Calculated properties

Formula & Symmetry & System & Method & net spin moment [μB per atom] & experimental value \\
\hline
tetragonal Mn$_{2}$IrRh$_{2}$PtAl$_{2}$ & P$\bar{4}$m2 & - & DFT (LDA) & 1.10 & - \\
KCoF3 & P4/mmm & - & hybrid DFT (HSE06) & 0.00 & - \\
fct CoPt & - & ε$_{biax}$ = -1.5% in the (001) plane & WC & 1.07 & unstrained CoPt (P4/mmm): net moment = 1.2 μB/atom \\
orthorhombic CePt & Cmcm & - & AM05 & 0.22 & - \\